| Compound | Space group | Case | lab value | Functional | Remark | Result |
|---|---|---|---|---|---|---|
| C6H8N2O2S | P21/c | - | - | HSE06+D3(BJ) | - | calculated band-gap energy 4.09 eV |
| Sc2 Te3 | Fddd | +1.5% equibiaxial strain in (100) | - | r²SCANh | - | calculated band-gap energy 0.82 eV |
| Co2 Mg1 Si1 | Fm-3m | - | - | r2SCAN | - | mean atomic volume 11.2 Å3/atom |
| NaLiTa2O6 | R3 | R3 order with 23% unlike pairs | - | HSE06 | - | calculated density 6.393 g/cm^3; avg. NN distance rNN 1.899 Å; lattice parameter a 5.345 Å; length of lattice vector c 30.73 Å |
| Gd1 Nb1 O4 | C2/c | +1% equibiaxial strain in (001) | - | r2SCAN | - | maximum site-projected spin moment 6.937 Bohr magnetons; E_strained − E_unstrained 1.215 meV/atom; mean in-plane stress σ∥ (positive = tensile) 1.469 GPa |
| Co2 Mg2 Pb1 | P4/mbm | - | - | HSE06 | doubtful: the cell isn't fully relaxed | calculated band-gap energy 0.00 eV |
| hexagonal TaSi2 | - | +2% uniaxial deformation along [11-20] | unstrained TaSi2 (P6422): volume 14.47 Å³/atom (diffraction) | PBEsol | - | mean atomic volume 14.6 Å3/atom |
| Ru3 Ta2 V1 | P63/mmc | using the Ta2VFe3 cell parameters | - | PBEsol | - | density of states N(E) averaged over approximately EF ± 0.4 eV 0.945 states/eV per atom |